Simulation summary

## Sr$_3$Cr$_2$O$_8$ in R-3m
r2SCAN+D4 results
unit-cell edge length a: 5.547 Å
cell parameter along the c axis: 20.134 Å
experimental value: a = 5.562, c = 20.221 Å (trigonal R-3m, single crystal, earlier single-crystal diffraction)

## EuPO4 in P21/c
vdW-DF-cx results
enthalpy of formation: -2.83 eV/atom
experimental value: formation enthalpy = -3.231 eV/atom (powder, 298 K, oxide melt solution calorimetry)

## half-Heusler HfCoSb
vdW-DF2 results
C$_{33}$: 218 GPa
C$_{44}$: 59.0 GPa
C$_{66}$: 59.0 GPa

## AuI in P4$_2$/ncm
rev-vdW-DF2 results
enthalpy of formation: 0.00 eV/atom
experimental value: formation enthalpy = 0.0043 eV/atom (298 K)

## pyrite-type OsS2 in Pa-3
MS2 results
enthalpy of formation: -0.30 eV/atom
experimental value: formation enthalpy = -34.9 kcal/mol, or -0.504 eV/atom (298 K)

## cubic CoSe$_2$ in Pa-3
OFR2 results
calculated VBM–CBM gap: 0.00 eV
experimental value: band gap = 0 eV (pyrite, a metal, no gap)

## Sm2Ti2O5S2 in I4/mmm
r2SCAN0 results
mean atomic volume: 15.1 A^3/atom
experimental value: volume = 15.22 Å³/atom (diffraction)

## orthorhombic ZnSb in Pbca, at the r2SCAN geometry
G0W0 from r2SCAN results
calculated smallest direct band-gap energy E$_g$,dir: 0.94 eV